DFT results

Mg2Ru12P7 (P-6) / r2SCAN / formation energy per atom -0.6 eV/atom
Y8GaAs3Se4 (R-3m) / r2SCAN / formation energy per atom -1.8 eV/atom
triiron aluminide (I4/mmm) / r2SCAN / formation energy per atom -0.2 eV/atom [expt.: Fe3Al (Fm-3m): formation enthalpy = -78 kJ/mol (assessed experimental data)]
TiTaV2O6 (P1) / r2SCAN+U / formation energy per atom -2.8 eV/atom
Y2MnPdO6 (P2_1/c) / r2SCAN+U / formation energy per atom -2.6 eV/atom
KLu(C2O4)2·4H2O (I4_1/a) / r2SCAN+rVV10 / formation energy per atom -1.5 eV/atom
YPuAs2 (R-3m) / r2SCAN / formation energy per atom -1.6 eV/atom
Sr4MnRe2O12 (R-3m) / r2SCAN+U / formation energy per atom -2.6 eV/atom
Ir2WAl (P4/mmm) / r2SCAN / formation energy per atom -0.7 eV/atom
NbMoPt6 (Pmm2) / r2SCAN / formation energy per atom -0.5 eV/atom
Ra2YMoO6 (Immm) / r2SCAN+U / formation energy per atom -3.0 eV/atom
Sc2HfCu4Si4 (Immm) / r2SCAN / formation energy per atom -0.6 eV/atom
Y4Ni2SnGe4 (C2/m) / r2SCAN / formation energy per atom -0.8 eV/atom
Ag5IO6 (R-3c) / r2SCAN / formation energy per atom -0.3 eV/atom
Pt2ScO6 (P-31m) / r2SCAN / formation energy per atom -1.4 eV/atom
La2BC2 (C2/m) / r2SCAN / formation energy per atom -0.4 eV/atom
Sc6As3P2Te (C2/m) / r2SCAN / formation energy per atom -1.6 eV/atom
La3NiRu (Pmmn) / r2SCAN / formation energy per atom -0.2 eV/atom
Ru2FeAl (P4/mmm) / r2SCAN / formation energy per atom -0.4 eV/atom
CrIr2Pd (R-3m) / r2SCAN / formation energy per atom -0.1 eV/atom
Cs8HBr4Cl3 (R-3m) / r2SCAN+rVV10 / formation energy per atom -1.9 eV/atom
CCl3F (Pbca) / r2SCAN+rVV10 / formation energy per atom -0.7 eV/atom
Ti5Pd6Sn (Immm) / r2SCAN / formation energy per atom -0.6 eV/atom
K2CuGeBr5 (Cmc2_1) / r2SCAN+rVV10 / formation energy per atom -1.1 eV/atom
Nb14MoRh (P4/mmm) / r2SCAN / formation energy per atom -0.1 eV/atom
BaAgTe2 (P4/nmm) / r2SCAN+rVV10 / formation energy per atom -1.1 eV/atom
Cd5GeCl12 (C2/m) / r2SCAN+rVV10 / formation energy per atom -1.3 eV/atom
ordered LaGe0.5Si0.5 (Amm2) / r2SCAN / formation energy per atom -0.9 eV/atom
Ta3VMo4 (P4/mmm) / r2SCAN / formation energy per atom -0.2 eV/atom
Sc6RuP2 (P-62m) / r2SCAN / formation energy per atom -0.9 eV/atom
Fe2AsI8 (Cm) / r2SCAN+U+rVV10 / formation energy per atom -0.2 eV/atom
La2NiPd (P2_1/m) / r2SCAN / formation energy per atom -0.5 eV/atom